1. HfSnSe$_2$Te$_2$ [Pm]: HSE06+D3(BJ) atomic volume 27.3 Å³/atom
2. NaAgHgGeSSe$_3$ [P1]: r2SCAN atomic volume 26.5 Å³/atom
3. NiAgCu$_3$ [Imm2], +1.5% equibiaxial strain in (001): PBEsol atomic volume 12.4 Å³/atom
4. SrCa$_2$LaNi [P4/mmm]: HSE06 atomic volume 36.9 Å³/atom
5. In2TeSe [P4mm]: optB88-vdW atomic volume 29.6 Å³/atom
6. Cr2S3Se [P3m1], at 8 GPa: PET-MAD-S 1.6+D3(BJ) (machine-learned potential) atomic volume 14.8 Å³/atom
7. NbWO$_4$ [Cmmm]: OFR2 atomic volume 11.4 Å³/atom
8. ordered In$_{0.6}$Ga$_{0.2}$Al$_{0.2}$N [R3m]: r2SCAN atomic volume 13.7 Å³/atom
9. HfTi$_2$S$_6$ [P$\bar{3}$1m]: optPBE-vdW atomic volume 21.0 Å³/atom
10. Cd4HgS2Se3 [R3m]: PBEsol atomic volume 26.9 Å³/atom
11. ordered CuAlSe$_{1.5}$S$_{0.5}$ [C2]: SevenNet-0 (machine-learned potential) atomic volume 21.3 Å³/atom
12. SrZrSi$_2$O$_7$ [C2]: r2SCAN+D3(BJ) atomic volume 12.8 Å³/atom [experimental value: SrZrSi2O7 (P21/c): volume 13.28 Å³/atom (295 K, diffraction)]
13. AlB2-type MgB2 [P6/mmm]: PET-OMAD-S (machine-learned potential) atomic volume 9.5 Å³/atom [experimental value: volume 9.68 Å³/atom (diffraction)]
14. TiNiZnIn [F-43m]: PBEsol atomic volume 14.8 Å³/atom
15. BaMgSeS [Pmm2]: r2SCAN+SOC atomic volume 27.2 Å³/atom
16. Mg$_3$Pt$_2$Ag [P4/mmm]: r2SCAN atomic volume 16.3 Å³/atom
17. ScNbV$_2$P$_2$ [I4mm]: r2SCAN atomic volume 14.6 Å³/atom
18. MoRh [P4/mmm]: r2SCAN+rVV10 atomic volume 14.4 Å³/atom
19. ZnY$_2$O$_4$ [Cmcm]: PBEsol atomic volume 13.0 Å³/atom
20. carbon [Fd$\bar{3}$m]: PBEsol atomic volume 5.6 Å³/atom [experimental value: volume 5.67 Å³/atom (303 K, diffraction)]
21. SrAu2Sn2 [I4/mmm]: TPSS atomic volume 25.6 Å³/atom
22. Ti$_4$GaSi [I422]: MACE-MPA-0 (machine-learned potential) atomic volume 15.9 Å³/atom
23. ordered Cd$_{0.4}$Hg$_{0.6}$Te [R3m]: HSE06 atomic volume 35.3 Å³/atom
24. MgCu$_2$GeSe$_4$ [I$\bar{4}$2m]: LDA atomic volume 21.7 Å³/atom
25. Ti$_3$Zn$_6$SiGe$_2$ [C2/m]: BEEF-vdW atomic volume 15.1 Å³/atom
26. SrGa$_4$O$_7$ [C2/c], uniaxial strain ∥ [010]: +1.5%: r2SCAN+D3(BJ)-ATM atomic volume 14.2 Å³/atom [experimental value: unstrained SrGa4O7 (C2/c): volume 14.11 Å³/atom (diffraction)]
27. VMo [Cmmm]: LAK atomic volume 15.1 Å³/atom
28. PdSnF$_6$ [R$\bar{3}$], +0.75% equibiaxial strain in (0001): PBEsol (remark: doubtful: two programs disagree under PBEsol) atomic volume 16.1 Å³/atom
29. ZrRhP [F$\bar{4}$3m]: PET-MAD-S 1.6 (machine-learned potential) atomic volume 18.0 Å³/atom
30. Si$_3$Te$_4$ [R$\bar{3}$m]: r2SCAN+rVV10 atomic volume 25.6 Å³/atom
31. GeF4 [I-43m], at 3 GPa: r2SCAN+rVV10 atomic volume 12.6 Å³/atom [experimental value: GeF4 (I-43m) at ambient pressure: volume 16.50 Å³/atom (diffraction)]
32. half-Heusler YPdSb: r2SCANh atomic volume 23.5 Å³/atom